{"compound": "MgO (magnesium oxide)", "system": "(001) surface plane, 6.3 Å thin film", "method": "r2SCAN", "E_surf [J m⁻²]": 1.10, "experimental value": "surface energy 1.2 J/m² ((001) face, extrapolated to 0 K)"}
{"compound": "AlFeCoNi", "space_group": "I4/mmm", "method": "EAM (force field)", "incompressibility [GPa]": 137}
{"compound": "NaCoF4", "space_group": "Cmmm", "method": "PET-OMat-S (machine-learned potential)", "incompressibility [GPa]": 50}
{"compound": "WMo2S4Se2", "space_group": "Cm", "system": "two-dimensional structure, thickness 1 layer", "method": "PBE+D3(BJ)", "E_vac − E_CBM [eV]": 3.85}
{"compound": "GeSi5", "space_group": "Imm2", "system": "(100) surface, 3.9 Å film, hydrogen-capped", "method": "PBE", "remark": "doubtful: it includes the strain energy of another functional's geometry", "surface energy referenced to the bulk and molecular H2 [J m⁻²]": 0.120}
{"compound": "MnRh", "space_group": "Pm-3m", "system": "(110) surface, 8.5 Å film", "method": "PBEsol", "near-Fermi-level density of states (DOS, window half-width ≈ 0.2 eV) [states/eV per atom]": 1.067, "spin polarization P close to the Fermi level [%]": 39.32, "largest local magnetic moment (spin contribution) [Bohr magnetons]": 3.710}
{"compound": "NiGa2S4 (nickel gallium sulfide)", "system": "neutral Ni vacancy in a sheet, 28-atom host supercell", "method": "PBE", "vertical height h between the lowest and highest atoms [Å]": 9.119, "mean outward relaxation of the nearest neighbours around the defect [Å]": 0.012, "largest displacement of a host atom [Å]": 0.092}
{"compound": "Sb2Se3 (antimony selenide)", "space_group": "Pnma", "system": "two-dimensional structure, thickness 1 layer", "method": "HSEsol", "ionization energy [eV]": 5.64, "experimental value": "Sb2Se3 (orthorhombic, Pbnm setting, Pnma): ionisation energy 5.13 eV ((100) face, XPS valence band edge and secondary electron cut-off)"}
{"compound": "Au2As2P", "space_group": "C2/m", "method": "PBEsol", "heat of formation [eV atom⁻¹]": 0.05}
{"compound": "PdCoO2 delafossite", "system": "(11-20) surface plane, 5.6 Å thin film", "method": "PBEsol", "near-Fermi-level density of states (DOS, window half-width ≈ 0.2 eV) [states/eV per atom]": 0.697}
{"compound": "HfWN", "space_group": "P31m", "system": "neutral N vacancy (site 1 of 2), 27-atom host supercell", "method": "LDA", "mean outward relaxation of the nearest neighbours around the defect [Å]": 0.004, "largest displacement of a host atom [Å]": 0.030}
{"compound": "SnGe", "space_group": "P63mc", "system": "(10-10) surface, 7.4 Å film, hydrogen-capped", "method": "LDA", "surface energy referenced to the bulk and molecular H2 [J m⁻²]": 0.339}
{"compound": "Ti2CN", "space_group": "C2/m", "system": "(010) surface plane, 4.5 Å thin film", "method": "PBE", "work function φ [eV]": 3.37}
{"compound": "Ge7Si5", "space_group": "R3", "system": "neutral Si vacancy (site 3 of 5), supercell of 24 atoms, under germanium-rich conditions", "method": "PET-OMAD-S (machine-learned potential)", "ΔEf [eV]": 2.62}
{"compound": "alpha-Ti", "space_group": "P63/mmc", "system": "(0001) surface, 11.5 Å film", "method": "WC", "near-Fermi-level density of states (DOS, window half-width ≈ 0.2 eV) [states/eV per atom]": 1.409}
{"compound": "Ga2AsN", "space_group": "P-4m2", "method": "PBEsol", "cell volume per atom [Å³/atom]": 16.4}
{"compound": "NbW2Mo2", "space_group": "Fmm2", "system": "(010) surface plane, 4.5 Å thin film", "method": "AM05", "work function φ [eV]": 4.22}
{"compound": "ZrO2 (zirconia)", "space_group": "P4_2/nmc", "system": "(100) surface plane, 7.2 Å thin film", "method": "r2SCAN", "E_vac − E_CBM [eV]": 2.25, "experimental value": "ZrO2 (phase not stated): electron affinity 2.5 eV"}
{"compound": "InBN2", "space_group": "Cm", "method": "optB88-vdW", "calculated band gap Eg [eV]": 0.82}
{"compound": "WTi2VO8", "space_group": "Cmm2", "system": "neutral O vacancy (site 1 of 4), 24-site supercell, all Δμ = 0 relative to the elemental phases", "method": "r2SCAN", "remark": "doubtful: it includes the strain energy of another functional's geometry", "ΔEf [eV]": 5.09}
{"compound": "FeNi3O4", "space_group": "Pm-3m", "method": "PBE", "remark": "not the ground state", "cell volume per atom [Å³/atom]": 9.6}
{"compound": "anatase TiO2", "space_group": "I41/amd", "system": "Ta substituting for Ti, 1 in 10", "method": "PBEsol", "lattice parameter along the a axis [Å]": 3.804, "length of lattice vector c [Å]": 9.543, "mean dopant–neighbour distance over the 6 closest atoms [Å]": 1.975, "relative change in volume per atom [%]": 1.403}
{"compound": "RuRh3Ni2", "space_group": "C2/m", "method": "PBE", "magnetization M [μ_B/atom]": 0.13}
{"compound": "AuAg", "system": "(11-20) slab, roughly 9 Å in thickness, a {110} face of the cubic parent, outermost silver substituted with palladium", "method": "PBE", "mean nearest-neighbour (NN) spacing [Å]": 2.796, "vertical height h between the lowest and highest atoms [Å]": 6.999, "dNN between a substituted site and the rest of the film [Å]": 2.751}
{"compound": "ordered W0.5Mo0.5Te2", "system": "two-dimensional structure", "method": "HSEsol", "ionization energy [eV]": 5.19}
{"compound": "Si2CGe", "space_group": "Pmn2_1", "system": "(100) surface plane, 10.0 Å thin film", "method": "optB88-vdW", "E_vac − E_CBM [eV]": 4.66}
{"compound": "TlSe-type thallium indium diselenide", "system": "(101) surface plane, 10.4 Å thin film", "method": "PBEsol", "ionization energy [eV]": 4.81}
{"compound": "TiVC2", "space_group": "R-3m", "system": "(10-10) surface, 3.5 Å film", "method": "PET-OMat-S (machine-learned potential)", "E_surf [J m⁻²]": 2.77}
{"compound": "TiSn2Se6", "space_group": "C2/m", "method": "PBE+D3(BJ)", "cell volume per atom [Å³/atom]": 24.0}
{"compound": "TiGeO4", "space_group": "Immm", "method": "MACE-MPA-0 (machine-learned potential)", "heat of formation [eV atom⁻¹]": -2.39}
{"compound": "α-quartz germanium dioxide", "space_group": "P3_221", "system": "(0001) surface plane, 5.8 Å thin film", "method": "HSE06@PBE", "calculated minimum direct energy gap [eV]": 3.593, "experimental value": "bulk GeO2 (hexagonal, quartz type, P3121): band gap 6.6 eV"}
{"compound": "ordered Sc0.5Al0.5HfZrN", "space_group": "P3m1", "method": "SevenNet-l3i5 (machine-learned potential)", "heat of formation [eV atom⁻¹]": -1.04}